Calculated properties

Task: estimate the r2SCAN result for elemental manganese (Mn) (space group Im-3m, cubic) (remark: not the ground state).
Answer: magnetic moment per atom 1.16 μB/atom

Q: What does PBEsol give for MoNaSO (space group R3m, rhombohedral) (-1% biaxial strain parallel to (0001))?
A: The density of states within about 0.2 eV of the Fermi energy is 0.386 states/eV per atom, the mean carrier speed at the Fermi energy is 4.469 10⁵ m/s, the strain energy per atom is 1.997 meV/atom and the average of the two in-plane principal stresses (tension taken as positive) is -2.383 GPa.

Q: What does HSEsol give for potassium trifluorocobaltate(II) (KCoF3) (space group P4/mmm, tetragonal)?
A: The maximum site-projected spin moment is 2.769 μ_B.
When it is measured, the ordered moment is 3.33 μB (powder, for Co, neutron diffraction).

Q: What does LDA give for Y2LiNaS4 (space group Cm, monoclinic)?
A: The electron effective mass is 0.48 m_0.

Q: What does r2SCAN+D3(BJ) give for W2Mo2S7Se (space group Pm) (-1.6% biaxial strain in the (001) plane)?
A: The distance from S to its farthest first-shell neighbor is 2.401 Å and the strain along the (001) plane normal is 0.627 %.

Q: What does PBEsol give for ordered In1.5Ga0.5O3 (space group R3, rhombohedral) (-0.75% biaxial strain parallel to (0001))?
A: The calculated E_gap is 1.46 eV.

Q: What does PBEsol give for Co4InBi (space group P-6m2)?
A: The volume per atom is 14.0 A^3/atom.

Q: What does LDA give for MgSnO2 (space group P4mm, tetragonal) (under an applied pressure of 8 GPa)?
A: The volume per atom is 13.7 A^3/atom.

Task: estimate the SCAN result for WHf2 (space group Fmmm, orthorhombic).
Answer: calculated E_gap 0.00 eV

Task: estimate the PBE result for HfZrNb2O8 (space group P2/m) (-0.8% uniaxial strain along [001]).
Answer: strain energy per atom 0.359 meV/atom and σ_uniaxial (tensile > 0) -1.193 GPa

Q: What does MACE-MPA-0 (machine-learned potential) give for AlAgCu2 (space group Fm-3m, cubic)?
A: The formation energy per atom is -0.06 eV atom⁻¹.

Q: What does PBE give for Zn2AgAuPd2 (space group P-6m2, hexagonal)?
A: The calculated density is 11.30 g cm⁻³, the average nearest-neighbour interatomic distance is 2.635 Å, the length of lattice vector a is 4.418 Å, the unit cell dimension c is 5.637 Å and the mean bond length between the Pd site and its 14 nearest neighbours is 2.900 Å.

Q: What does LDA give for InGaSeTe (space group P4/mmm)?
A: The density of states within about 0.2 eV of the Fermi energy is 0.371 states/eV per atom and the mean carrier speed at the Fermi energy is 8.478 10⁵ m/s.

Task: estimate the PBE result for MoW2Nb (space group C2/m, monoclinic) (C2/m atomic arrangement with 44% mixed pairs).
Answer: volume per atom 16.5 A^3/atom

Task: estimate the PBE result for Pb2Mo (space group P6222, hexagonal).
Answer: C44 39.74 GPa, Poisson's ratio from the Hill-averaged bulk and shear moduli 0.314, longitudinal wave velocity of the polycrystalline aggregate 3.332 km s⁻¹, transverse elastic wave velocity in the polycrystal 1.735 km s⁻¹ and elastic-constant Debye temperature TD 204.1 K

Task: estimate the PBE result for ordered Sn0.5Si0.5O2 (space group C2, monoclinic) (+1.5% uniaxial strain parallel to [010]).
Answer: strain energy per atom 0.465 meV/atom and σ_uniaxial (tensile > 0) 0.755 GPa